hcp Ni, (10-10) slab, t_film = 17.2 Å by PBE → work function 4.92 eV [lab value: Ni (Fm-3m): work function 4.9 eV (photoelectric)]
HfPtSe3Te, substitutional P on the Te site (PTe) (next to 1 Hf and 2 Pt) in a sheet, 16.7% P-doped by revPBE → density of states within about 0.4 eV of the Fermi level 0.161 states/eV per atom
ordered In0.8Ga0.2As0.4Sb0.6 (Cm), (0 1 0) slab, t_film = 8.9 Å by r²SCAN → ionization potential 4.89 eV
Suzuki-type Cl8MnNa6 by HSE06 → theoretical widest gap near the Fermi level 5.285 eV, theoretical gap between filled and empty levels 5.285 eV, largest spin moment on one atom 4.554 μB
Be2Zn3S2Te3 (Cm) by revPBE → mean electron effective mass 0.18 electron masses
reidite (ZrSiO4) (I41/a), (101) surface, 12.9 Å film by optB86b-vdW (remark: doubtful: it includes the strain energy of another functional's geometry) → surface energy 1.87 J/m²
MoN2Ti3 (Imm2) by PET-OMat-S (machine-learned potential) → volume 12.5 Å³ per atom
Al2Co3Cu3 (R-3m), (10-10) slab, t_film = 3.5 Å by PBEsol → theoretical band gap 0.00 eV
Hg2La (P6/mmm), (11-20) slab, t_film = 7.5 Å by LDA → work function 4.10 eV
ordered Hf0.5Zr0.5GeO4 (I-4) by MACE-MPA-0+D3(BJ) (machine-learned potential) → shear modulus (Hill average) 94.48 GPa, Young's modulus (Hill average) 247.9 GPa, elastic constant C11 400.2 GPa, elastic constant C12 152.7 GPa, elastic constant C13 141.4 GPa, elastic constant C33 318.6 GPa
AlN3ScY (P1), substitutional Ti on the Sc site (TiSc) (site 2 of 2), substituted fraction x = 1/4 by LAK (remark: doubtful: it includes the strain energy of another functional's geometry) → substitution energy 0.92 eV
MoTe2, isolated sheet by HSE06@PBE → theoretical band gap 1.53 eV
InKTe2 (I4/mcm), (1 0 1) slab, t_film = 11.3 Å by PBE → electron affinity 3.51 eV
ordered PdGe0.5Si0.5 (P2_1/m), (0 1 0) slab, t_film = 3.5 Å by PBEsol → mean distance to the nearest neighbour 2.385 Å, distance between the film's outermost nuclei 3.022 Å, shortest distance between two atoms 2.346 Å
ordered SnMo0.5W0.5O5 (Pm) by PET-OMAD-S (machine-learned potential) → elastic Debye temperature 226.0 K
AgAlLi2 (F-43m), (1 1 0) slab, t_film = 4.4 Å by PBEsol → mean distance to the nearest neighbour 2.591 Å, distance between the film's outermost nuclei 2.904 Å, shortest distance between two atoms 2.503 Å
wurtzite GaP (P6_3mc), (10-10) slab, t_film = 6.6 Å by LDA → ionization potential 5.44 eV [lab value: GaP (F-43m): ionisation energy 6.05 eV]
Au3Pt5 (I4/mmm) by PW91 → density of states within about 0.4 eV of the Fermi level 0.924 states/eV per atom
Hf3Se5Te, isolated sheet by PBE → lattice constant a 3.819 Å, lattice constant b 10.05 Å, mean distance to the nearest neighbour 2.700 Å, height between the outermost atoms 3.460 Å, mean distance from Te to its 3 nearest neighbours 2.904 Å
infinite-layer CaCuO2, neutral Ca vacancy defect (VCa), 32-atom simulation cell, with respect to the elemental phases by PBEsol → formation energy 7.14 eV
IrPdGe (P4/nmm), Bi substituting for Ge, 1 in 8 by PBEsol → density of states within about 0.4 eV of the Fermi level 0.691 states/eV per atom
CsAsF6 (R-3) by PBEsol → volume 17.1 Å³ per atom
tetrataenite (FeNi), (1 1 0) slab, t_film = 5.2 Å by AM05 → density of states within about 0.2 eV of the Fermi level 1.010 states/eV per atom, spin polarisation near the Fermi level -61.37 %, largest spin moment on one atom 2.943 μB
TiMoCo (Ima2), (010) surface, 11.7 Å film by PBEsol → work function 3.77 eV
NiPtSi2, (110) slab, around 9 Å in thickness by PBE → theoretical band gap 0.00 eV
ordered Al0.25Ga0.75P (P-42m), substitutional Ge on the P site (GeP), +2.4% (001) epitaxial strain, dopant fraction 1/16 by WC (remark: doubtful: it includes the strain energy of another functional's geometry) → substitution energy 1.71 eV
Ca2CdPd (Amm2), (0 1 0) slab, t_film = 4.2 Å by PBE → theoretical band gap 0.00 eV
ordered Hf0.25Zr0.75N (Pm-3m) by LDA (remark: doubtful: it includes the strain energy of another functional's geometry) → energy of mixing from ZrN and HfN in the Fm-3m structure -0.428 meV/atom
WZ AsGa by PET-OMAD-S+D3(BJ) (machine-learned potential) → volume 22.0 Å³ per atom [lab value: AsGa (F-43m): volume 22.59 Å³/atom (diffraction)]
fluorite-type CoSi2, (1 1 1) slab, t_film = 18.6 Å by PBE → surface energy 1.49 J/m²
CSi7 (P-43m), substitutional N on the Si site (NSi) (next to 1 C), substituted fraction x = 1/28 by PBE (remark: doubtful: it includes the strain energy of another functional's geometry) → substitution energy -1.00 eV
Al2CoRu (P4/mmm), (1 1 0) slab, t_film = 4.1 Å by PBEsol → surface energy 2.59 J/m²